{"compound": "cubic LiPdBe4", "space_group": "F-43m, cubic", "method": "PBEsol", "resistivity at 300 K of a square wire 8 nm wide [μΩ cm]": 25.3}
{"compound": "rhombohedral BaPbFeMoO6", "space_group": "R3m, rhombohedral", "method": "r²SCAN", "magnetic moment [μB per atom]": 0.40}
{"compound": "Bi2Al4O9", "space_group": "Pbam", "method": "r²SCAN", "density [g/cm³]": 6.21, "energy above competing phases [meV/atom]": -27, "cohesive energy [eV/atom]": 5.63, "measured": "density = 6220 kg/m³"}
{"compound": "tetragonal ZnGa2SnN4", "space_group": "I-42m, tetragonal", "method": "HSE06", "calculated least direct gap [eV]": 1.94, "density [g/cm³]": 6.37}
{"compound": "tetragonal NbGeSb(001)", "space_group": "P4/nmm, tetragonal", "method": "r2SCAN+rVV10", "surface energy [J/m²]": 1.19}
{"compound": "cubic Ca3Al2Cr3O12", "space_group": "Ia-3d, cubic", "method": "r2SCAN+U", "bulk modulus [GPa]": 148}
{"compound": "W3Re4Ir", "space_group": "P-6m2", "method": "r²SCAN", "magnetic moment [μB per atom]": 0.00}
{"compound": "rhombohedral ZnSiO3", "space_group": "R3c, rhombohedral", "method": "r²SCAN", "volume [Å³ per atom]": 8.4, "measured": "ZnSiO3 (C2/c): volume = 11.05 Å³/atom (diffraction)"}
{"compound": "trigonal Co3GeSi5", "space_group": "P3m1, trigonal", "method": "PBEsol", "volume [Å³ per atom]": 12.8}
{"compound": "AuBr", "space_group": "F-43m", "method": "Boltzmann transport at a constant relaxation time (r2SCAN's bands fitted to HSE06's, with spin-orbit coupling)", "conductivity mass with 10²⁰ holes per cm³ at 300 K [mₑ]": 0.83, "Seebeck coefficient with 10²⁰ holes per cm³ at 300 K from the bands alone [μV/K]": 181, "ratio of the best axis's peak power factor with electrons at 300 K to the worst axis's at that doping": 1.0, "ratio of the best axis's peak power factor with holes at 300 K to the worst axis's at that doping": 1.0, "complexity factor with 10²⁰ electrons per cm³ at 300 K": 0.6, "complexity factor with 10²⁰ holes per cm³ at 300 K": 3.0}
{"compound": "orthorhombic ThBiSb", "space_group": "Pnma, orthorhombic", "method": "r2SCAN+rVV10", "bulk modulus [GPa]": 76}
{"compound": "rhombohedral ordered Sn0.125Ge0.875Te", "space_group": "R3m, rhombohedral", "method": "r2SCAN+rVV10", "formation energy [eV per atom]": -0.07}